Simulation summary

When NaCl-type rubidium iodide (at 0.5 GPa) is calculated with DFT (PBE), the computed direct band gap is 3.695 eV. Experiment gives RbI (NaCl structure, Fm-3m) at ambient pressure a band gap of 6.15 eV.
When CaPbZr2O6 [I-42m] (in the SrPbZr2O6 lattice) is calculated with revTPSS, the hole effective mass (harmonic mean over directions) is 1.387 m₀.
We ran RPBE on InTlBi2 [P3m1] (at 6 GPa) and found that its mean density of states in a window of roughly ±0.2 eV centred on EF is 0.057 states/eV per atom.
We ran DFT (PBE) on chalcopyrite magnesium silicon nitride (uniaxial ε_[001] = +1%, ε⊥ = 0) and found that its effective mass of electrons is 0.42 m₀.
When Sc2In2GaN5 [R3m] (+1.5% biaxial strain parallel to (0001)) is calculated with TPSS, the computed band gap is 1.78 eV.
We ran DFT (PBEsol) on CoPt3GeSi3 [Pm] and found that its mean density of states in a window of roughly ±0.2 eV centred on EF is 0.282 states/eV per atom.
We ran DFT (PBE) on wurtzite AlP [P63mc] and found that its volume per atom is 20.9 Å³ per atom.
We ran DFT (PBE) on In4Ga4P5As3 [Cm] ([010] axis strained uniaxially by +1.6%) (remark: doubtful: the gap is so narrow that the bands may be inverted) and found that its effective mass of electrons is 0.03 m₀.
We ran EAM (force field) on NiCu2Al2 [R3m] (remark: doubtful: it relaxed to a cell whose proportions differ from the given one's by over 8%) and found that its volume per atom is 13.7 Å³ per atom.
We ran rev-vdW-DF2 on WHfS4 [P-6m2] ((0001)-plane biaxial strain: +1.6%, cell clamped out of plane) and found that its average nearest-neighbour interatomic distance is 2.499 Å, its minimum distance from W to its nearest neighbors is 2.469 Å and its longest center-to-vertex distance in the W coordination polyhedron is 2.469 Å.
We ran MACE-MPA-0 (machine-learned potential) on CSi2 [P3m1] and found that its formation energy is 0.47 eV atom⁻¹.
When TlGa2As3 [I-4m2] is calculated with PET-OMat-S (machine-learned potential), the elastic stiffness constant C44 is 37.15 GPa.
We ran DFT-LDA on Sc2InN3 [C2/m] (50% unlike-species pairs, C2/m ordering) and found that its total energy minus that of the C2/m configuration in which 44% of pairs are unlike is 8.080 meV atom⁻¹.
When TaNbSb2O10 [Pm] (-2.4% biaxial strain in the (001) plane) is calculated with vdW-DF-C09 (remark: doubtful), the hole effective mass (harmonic mean over directions) is 2.268 m₀.
We ran PBE+D3(BJ) on V2SSe2 [P-3m1] (at 2 GPa) (remark: doubtful) and found that its unit cell dimension c is 9.775 Å and its relative volume change is -10.24 %.
We ran PET-OMAD-S (machine-learned potential) on In3Al2P2Sb3 [Imm2] and found that its formation energy is -0.15 eV atom⁻¹.
When BaZrTe3 [P63/mmc] is calculated with r2SCAN+SOC, the mean density of states in a window of roughly ±0.2 eV centred on EF is 0.315 states/eV per atom.
We ran rev-vdW-DF2 on TiPt4Te6Se4 [P3m1] and found that its computed band gap is 0.00 eV.
We ran PET-OMat-S (machine-learned potential) on Hg6SeS2Te3 [P31m] (on the lattice of Cd6SeS2Te3) (remark: without LO-TO splitting) and found that its highest optical phonon frequency at Γ is 241 cm-1.
We ran DFT (PBEsol) on TaNbN2 [Imm2] and found that its bulk elastic modulus is 351 GPa.
When Ta [Im-3m] (-2% biaxial strain in the (001) plane) is calculated with spline MEAM (force field), the volume per atom is 18.0 Å³ per atom. Experimentally, unstrained Ta (Im-3m) has a volume of 18.06 Å³/atom (diffraction).
We ran rigid-ion Morse (force field) on Mg2GeSiO6 [Cc] (+3% shear strain between [100] and [010]) and found that its τ is 0.853 GPa.
We ran DFT (r2SCAN) on GeSb2Se4 [I-4m2] and found that its calculated density is 5.741 g/cm^3, its average nearest-neighbour interatomic distance is 2.818 Å, its cell parameter a is 5.698 Å, its unit cell dimension c is 11.26 Å and its average Se-site bond length (first coordination sphere) is 2.841 Å.
When CdZnSnO4 [Pmc21] (at 16 GPa) is calculated with PW91, the volume per atom is 11.2 Å³ per atom.